Calculated properties

rVV10 run on C6H4F4Br2N2 in P-1, #2 finished: cell volume per atom = 13.2 A^3/atom
rev-vdW-DF2 run on Nb3In in P4/mmm, #123 finished: cell volume per atom = 18.8 A^3/atom [lab value: Nb3In (Pm-3n): volume = 18.64 Å³/atom (diffraction)]
r²SCAN run on Fe2GaC in P-6m2 finished: cell volume per atom = 10.5 A^3/atom
HSE06+D3(BJ) run on ZrTiSe4 in P2/m finished: cell volume per atom = 22.0 A^3/atom [lab value: volume = 23.13 Å³/atom (diffraction)]
LDA run on KSnAs in P63mc, #186, ε_biax = -2% in the (10-10) plane finished: cell volume per atom = 28.6 A^3/atom [lab value: unstrained KSnAs (P63mc): volume = 31.13 Å³/atom (diffraction)]
rVV10 run on C8H6S2 in P21/c, #14, -0.75% axial strain in the [001] direction finished: cell volume per atom = 11.4 A^3/atom [lab value: unstrained C8H6S2 (P21/c): volume = 11.00 Å³/atom (100 K, diffraction)]
PBEsol run on ordered LaZn1.5Cd2.5 in C2, #5 finished: cell volume per atom = 22.6 A^3/atom
SevenNet-0 (machine-learned potential) run on Li3BiO4 in I-43m, #217 finished: cell volume per atom = 10.8 A^3/atom
r²SCAN run on Tl3SeO4F in I4/mcm, #140, +2.4% axial strain in the [001] direction finished: cell volume per atom = 18.8 A^3/atom
PBEsol run on HfNb3Si2Ge2 in Pm, #6 finished: cell volume per atom = 16.2 A^3/atom
PBEsol run on V6WFe in P4/mmm, #123 finished: cell volume per atom = 12.9 A^3/atom
rSCAN run on RbKNaSb in P63mc, #186 finished: cell volume per atom = 39.8 A^3/atom
HSE06 run on Sr2PtZn3Ga4 in P-4m2, #115 finished: cell volume per atom = 20.6 A^3/atom
PBEsol run on HfZr4C4N in I4/mmm, #139 finished: cell volume per atom = 12.5 A^3/atom
rev-vdW-DF2 run on Ge2Sn2TeSSe2 in Cm, #8, 0.5 GPa finished: cell volume per atom = 25.5 A^3/atom
PBEsol run on YbMn2Ge2 in I4/mmm (remark: not the ground state) finished: cell volume per atom = 16.1 A^3/atom [lab value: volume = 17.89 Å³/atom (diffraction)]
rVV10 run on 2H-TaS2 in P63/mmc, -0.5% biaxial strain in the (0001) plane finished: cell volume per atom = 19.7 A^3/atom [lab value: unstrained TaS2 (P63/mmc): volume = 19.18 Å³/atom (diffraction)]
HSE06 run on Y2ScInN4 in Fmmm, #69 finished: cell volume per atom = 13.2 A^3/atom
PBEsol run on NbP2 in C2/m, #12 finished: cell volume per atom = 15.6 A^3/atom
LDA run on Sb2SSe2 in P-3m1, #164 finished: cell volume per atom = 25.6 A^3/atom
MACE-MPA-0 (machine-learned potential) run on Ti4AuAsC2 in P-6m2, #187 finished: cell volume per atom = 13.6 A^3/atom
MACE-MPA-0+D3(BJ) (machine-learned potential) run on LiO2Br in Cmcm, #63 finished: cell volume per atom = 14.6 A^3/atom
PET-OMat-S (machine-learned potential) run on MnO2 in Pnnm, #58, ε_biax = +0.5% in the (001) plane finished: cell volume per atom = 9.8 A^3/atom [lab value: unstrained MnO2 (P42/mnm): volume = 9.24 Å³/atom (diffraction)]
r2SCAN+D3(BJ)-ATM run on C4H6N6O3 in C2/c, #15, 4 GPa finished: cell volume per atom = 8.0 A^3/atom [lab value: C4H6N6O3 (C2/c) at ambient pressure: volume = 9.76 Å³/atom (100 K, diffraction)]
HSE06+D3(BJ) run on TaNb2WSe8 in Pmm2 finished: cell volume per atom = 20.1 A^3/atom
HSE06 run on MgFeRh4Al2 in P4/mmm, #123 finished: cell volume per atom = 13.5 A^3/atom
r²SCAN run on Sc3CoRh2Pt6 in C2/m, #12, ε_biax = -1.2% in the (001) plane finished: cell volume per atom = 15.1 A^3/atom
PBEsol run on Fe2Co3Mn4 in C2/m (remark: doubtful) finished: cell volume per atom = 10.1 A^3/atom
PBEsol run on PbSi5 in Fmm2, #42, -1% axial strain in the [100] direction finished: cell volume per atom = 24.0 A^3/atom
PET-MAD-S 1.6 (machine-learned potential) run on pyrite-type GeN2 in Pa-3 finished: cell volume per atom = 8.6 A^3/atom
r²SCAN run on In3Ga4SbAs6 in R3m, +2% biaxial strain in the (0001) plane finished: cell volume per atom = 26.9 A^3/atom
HSE06 run on Sc2Se3 in Fddd finished: cell volume per atom = 24.2 A^3/atom